First-principles data

crystal  symmetry  system  theory  result  measured
YB  Cmcm  -  DFT-r2SCAN  net spin moment 0.0 μ_B/atom  -
triclinic Cr$_{3}$K$_{2}$F$_{9}$  P1  -  r2SCAN+U  formation energy -2.9 eV atom⁻¹  -
orthorhombic Ir$_{3}$Hf$_{3}$Ge$_{2}$  Cmcm  -  DFT-r2SCAN  mass density 14.92 g/cm^3; energy above the convex hull of competing phases 144 meV atom⁻¹; energy of cohesion 6.82 eV atom⁻¹; density of states at the Fermi level 0.56 per eV per atom  -
Pd5Tl  P-62m  -  DFT-r2SCAN  calculated band gap 0.0 eV  -
Pd3Pb2Te2  R-3m  -  DFT-r2SCAN  volume per atom 24 A^3/atom  Pd3Pb2Te2 (Pmmn): volume 23.04 Å³/atom (diffraction)
B-Ta2O5  C2/c  -  DFT-PBE  net spin moment 0.0 μ_B/atom  -
tetragonal Mn$_{2}$NiO$_{4}$Br  P4/nmm  -  DFT-PBE  formation energy -1.2 eV atom⁻¹  -
cubic magnesium polonide (MgPo)  F$\bar{4}$3m  -  r2SCAN+rVV10  calculated band gap 1.7 eV  -
monoclinic SCl$_{7}$I  Cm  -  DFT-HSE06  calculated smallest direct band-gap energy E$_{g}$,dir 3.00 eV  -
rhombohedral PrTlTe$_{2}$  R$\bar{3}$m  -  r2SCAN+rVV10  volume per atom 36 A^3/atom  -
tetragonal CuMnBaP$_{2}$  I$\bar{4}$m2  -  DFT-r2SCAN  volume per atom 20 A^3/atom  -
tetragonal PbRh$_{2}$Li$_{4}$Ge  I$\bar{4}$2d  -  DFT-PBE  volume per atom 15 A^3/atom  -
ZrNb4  P4/nmm  -  r2SCAN+rVV10  formation energy 0.0 eV atom⁻¹  -
tetragonal VMnRbS$_{4}$  I$\bar{4}$  -  DFT-PBE  volume per atom 28 A^3/atom  -
montroydite (HgO)  Pnma  -  DFT-r2SCAN  calculated band gap 1.6 eV  band gap 1.9 eV (montroydite)
rhombohedral Tm$_{4}$Ba$_{3}$O$_{9}$  R3  gap: HSE06, wavelength: 589, thickness: 500  PBE with independent particles and HSE06's gap, at long wavelengths  static refractive index in the independent-particle approximation 1.97; independent-particle birefringence Δn in the long-wavelength limit 0.025  -